First-principles data

skutterudite IrSb₃ (uniaxial strain ∥ [111]: +1.6%) was studied in MACE-MPA-0+D3(BJ) (machine-learned potential), where its average volume per atom equals 25 A^3/atom. When unstrained IrSb3 (Im-3) is measured, the volume is 24.73 Å³/atom (diffraction).
MoReS6 (space group P4/m) (at 4 GPa) was studied in SevenNet-l3i5 (machine-learned potential), where its average volume per atom equals 20 A^3/atom.
CuAuO₂ (space group No. 166) was studied in DFT (PBEsol), where its average volume per atom equals 14 A^3/atom.
Within MACE-MPA-0 (machine-learned potential), ZrCuInBi (space group No. 129) is found to have an average volume per atom of 22 A^3/atom.
fcc Pt was studied in DFT (PBEsol), where its average volume per atom equals 15 A^3/atom. Measurements on it find a volume of 15.09 Å³/atom (diffraction).
Within optB88-vdW, MoPI (space group No. 187) is found to have an average volume per atom of 25 A^3/atom.
Ta2TiVC4 (space group C2/m) (-2.4% uniaxial strain along [010]) was studied in PET-OMAD-S (machine-learned potential), where its average volume per atom equals 10 A^3/atom.
Within DFT (PBE), LiLaTiO₄ (space group No. 129) ((001) plane strained biaxially by -1.5%) is found to have an average volume per atom of 12 A^3/atom. In experiments on unstrained LiLaTiO4 (P4/nmm), the volume is 12.28 Å³/atom (diffraction).
FePTe₃ (space group No. 12) was studied in vdW-DF-C09, where its average volume per atom equals 24 A^3/atom.
α-Zr was studied in DFT-LDA, where its average volume per atom equals 22 A^3/atom. Experimentally, it has a volume of 23.28 Å³/atom (diffraction).
Te-I (uniaxial strain ∥ [11̄00]: +1%) was studied in PBE+D3(BJ), where its average volume per atom equals 32 A^3/atom. Experiment gives unstrained Te (P3221) a volume of 33.77 Å³/atom (diffraction).
Within PET-OMat-S (machine-learned potential), Cu₂PbO₂ (space group No. 15) ((001) plane strained biaxially by -2.25%) is found to have an average volume per atom of 15 A^3/atom. When unstrained Cu2PbO2 (C2/c) is measured, the volume is 15.08 Å³/atom (diffraction).